DFT results

Crystal  Symmetry  System  expt.  Functional  Remark  Result
Hf2ZrTiN4  Cm  -  -  PET-OMAD-S (machine-learned potential)  -  VRH shear modulus G 143.3 GPa; modulus of elasticity (Hill average) 358.3 GPa; isotropic Poisson ratio (VRH) 0.250; longitudinal acoustic velocity (polycrystalline average) 6.427 km/s; vt (polycrystal) 3.708 km/s; elastic Debye temperature θD 551.2 K
La3Pb7  Cmmm  -  -  PET-MAD-S 1.6 (machine-learned potential)  -  VRH shear modulus G 15.41 GPa; modulus of elasticity (Hill average) 40.76 GPa; isotropic Poisson ratio (VRH) 0.323; longitudinal acoustic velocity (polycrystalline average) 2.425 km/s; vt (polycrystal) 1.240 km/s; elastic Debye temperature θD 131.8 K
Mn2CoFe  P4/mmm  -  -  MEAM (force field)  -  VRH shear modulus G 53.58 GPa; modulus of elasticity (Hill average) 145.2 GPa; stiffness matrix element C11 188.2 GPa; stiffness matrix element C12 160.7 GPa; stiffness matrix element C13 144.6 GPa; stiffness matrix element C33 222.7 GPa
NiPb2  Pnnm  -  -  PET-OMat-S (machine-learned potential)  -  VRH shear modulus G 18.20 GPa; modulus of elasticity (Hill average) 48.62 GPa; isotropic Poisson ratio (VRH) 0.336; longitudinal acoustic velocity (polycrystalline average) 2.605 km/s; vt (polycrystal) 1.295 km/s; elastic Debye temperature θD 149.7 K
Ti2PbSnO6  R-3  -  -  SevenNet-l3i5 (machine-learned potential)  -  VRH shear modulus G 30.80 GPa; modulus of elasticity (Hill average) 81.75 GPa; stiffness matrix element C11 157.7 GPa; stiffness matrix element C12 71.11 GPa; stiffness matrix element C13 36.52 GPa; stiffness matrix element C33 120.8 GPa
B2NP  P-6m2  -  -  LDA  -  VRH shear modulus G 47.82 GPa; modulus of elasticity (Hill average) 123.0 GPa; stiffness matrix element C11 475.0 GPa; stiffness matrix element C12 243.5 GPa; stiffness matrix element C13 1.60 GPa; stiffness matrix element C33 30.51 GPa
NiBi4  P4/nbm  -  -  MACE-MPA-0 (machine-learned potential)  -  VRH shear modulus G 10.08 GPa; modulus of elasticity (Hill average) 28.13 GPa; stiffness matrix element C11 96.89 GPa; stiffness matrix element C12 41.65 GPa; stiffness matrix element C13 29.28 GPa; stiffness matrix element C33 45.14 GPa
LaAg  Pm-3m  -  C11 = 60.3 GPa (270 K, elastic constant measurement), C12 = 43.2 GPa (270 K, elastic constant measurement), C44 = 20.9 GPa (270 K, elastic constant measurement)  PET-OMAD-S (machine-learned potential)  -  VRH shear modulus G 8.74 GPa; modulus of elasticity (Hill average) 24.92 GPa; stiffness matrix element C11 59.01 GPa; stiffness matrix element C12 54.02 GPa; stiffness matrix element C44 18.82 GPa; isotropic Poisson ratio (VRH) 0.425
In2AlP3  I-4m2  -  -  GFN1-xTB (tight binding)  -  VRH shear modulus G 27.84 GPa; modulus of elasticity (Hill average) 73.76 GPa; stiffness matrix element C11 114.6 GPa; stiffness matrix element C12 41.04 GPa; stiffness matrix element C13 58.02 GPa; stiffness matrix element C33 88.55 GPa
cesium iodide  P63/mmc  pressurized to 1 GPa  CsI (CsCl type, Pm-3m) at ambient pressure: shear modulus = 7.37 GPa (286 K, Hill average from single-crystal constants, ultrasonic pulse); CsI (Pm-3m) at ambient pressure: Young's modulus = 18 GPa  PBE+D4  -  VRH shear modulus G 2.97 GPa; modulus of elasticity (Hill average) 8.32 GPa; stiffness matrix element C11 13.90 GPa; stiffness matrix element C12 13.30 GPa; stiffness matrix element C13 12.96 GPa
CdIn2SnO6  P-6m2  -  -  SevenNet-l3i5 (machine-learned potential)  -  VRH shear modulus G 27.14 GPa; modulus of elasticity (Hill average) 75.34 GPa; stiffness matrix element C11 181.0 GPa; stiffness matrix element C12 150.1 GPa; stiffness matrix element C13 77.98 GPa; stiffness matrix element C33 113.1 GPa
Ga3PAs2  Imm2  using the In3PAs2 cell parameters  -  GFN1-xTB (tight binding)  -  VRH shear modulus G 24.05 GPa; modulus of elasticity (Hill average) 55.54 GPa; isotropic Poisson ratio (VRH) 0.155; longitudinal acoustic velocity (polycrystalline average) 3.874 km/s; vt (polycrystal) 2.476 km/s; elastic Debye temperature θD 268.3 K
metacinnabar (mercuric sulfide)  -  using the CdS cell parameters  unstrained HgS (cubic, F-43m): C11 = 81.3 GPa, C12 = 62.2 GPa; unstrained HgS (β, F-43m): C44 = 26.4 GPa (300 K)  BLYP  -  VRH shear modulus G 13.54 GPa; modulus of elasticity (Hill average) 37.39 GPa; stiffness matrix element C11 61.33 GPa; stiffness matrix element C12 47.80 GPa; stiffness matrix element C44 21.48 GPa; isotropic Poisson ratio (VRH) 0.381
ordered In0.75Ga0.25As  Amm2  -  -  PBEsol  doubtful  VRH shear modulus G 27.46 GPa; modulus of elasticity (Hill average) 71.14 GPa; isotropic Poisson ratio (VRH) 0.295; HV (empirical estimate) 4.146 GPa; longitudinal acoustic velocity (polycrystalline average) 4.135 km/s; vt (polycrystal) 2.228 km/s
AlPb2VO6  Amm2  -  -  PET-MAD-S 1.6 (machine-learned potential)  -  VRH shear modulus G 57.02 GPa; modulus of elasticity (Hill average) 145.8 GPa; isotropic Poisson ratio (VRH) 0.278; longitudinal acoustic velocity (polycrystalline average) 4.730 km/s; vt (polycrystal) 2.621 km/s; elastic Debye temperature θD 382.1 K
scandium aluminate  C2/m  -  ScAlO3 (perovskite, Pnma): shear modulus = 140 GPa (isotropic aggregate value), longitudinal speed of sound = 10.08 km/s (isotropic aggregate value), transverse speed of sound = 5.72 km/s (isotropic aggregate)  MACE-MPA-0 (machine-learned potential)  -  VRH shear modulus G 80.96 GPa; modulus of elasticity (Hill average) 207.9 GPa; isotropic Poisson ratio (VRH) 0.284; longitudinal acoustic velocity (polycrystalline average) 8.821 km/s; vt (polycrystal) 4.847 km/s; elastic Debye temperature θD 711.5 K
RuPdNi2Si2Ge2  Pm  -  -  PET-OMat-S (machine-learned potential)  -  VRH shear modulus G 65.19 GPa; modulus of elasticity (Hill average) 171.2 GPa
lithium gallium sulfide  R-3m  -  -  PBEsol  -  VRH shear modulus G 42.68 GPa; modulus of elasticity (Hill average) 104.2 GPa; stiffness matrix element C11 148.3 GPa; stiffness matrix element C12 44.75 GPa; stiffness matrix element C13 23.72 GPa
InPtZn  Imma  -  -  PET-OMat-S (machine-learned potential)  -  VRH shear modulus G 29.56 GPa; modulus of elasticity (Hill average) 80.93 GPa
lonsdaleite-type tin  -  -  Sn (I41/amd): shear modulus = 18 GPa, Young's modulus = 53.94 GPa (polycrystal, 298 K)  optB86b-vdW  -  VRH shear modulus G 21.34 GPa; modulus of elasticity (Hill average) 54.29 GPa; stiffness matrix element C11 71.43 GPa; stiffness matrix element C12 28.28 GPa; stiffness matrix element C13 18.33 GPa; stiffness matrix element C33 84.46 GPa
MgCu2TiO4  P-6m2  -  -  PET-OMat-S (machine-learned potential)  -  VRH shear modulus G 21.09 GPa; modulus of elasticity (Hill average) 60.13 GPa; stiffness matrix element C11 156.7 GPa; stiffness matrix element C12 142.1 GPa; stiffness matrix element C13 102.3 GPa; stiffness matrix element C33 208.8 GPa
CdHgZnTe3  P3m1  -  -  r2SCAN  -  VRH shear modulus G 16.57 GPa; modulus of elasticity (Hill average) 44.01 GPa; stiffness matrix element C11 66.86 GPa; stiffness matrix element C12 30.13 GPa; stiffness matrix element C13 27.84 GPa
ordered Zr0.25Ti1.75N  Amm2  -  -  PET-MAD-S 1.6 (machine-learned potential)  -  VRH shear modulus G 102.1 GPa; modulus of elasticity (Hill average) 260.7 GPa
β-indium monoselenide  -  -  -  optB88-vdW  -  VRH shear modulus G 12.94 GPa; modulus of elasticity (Hill average) 33.25 GPa; stiffness matrix element C11 59.60 GPa; stiffness matrix element C12 19.71 GPa; stiffness matrix element C13 12.35 GPa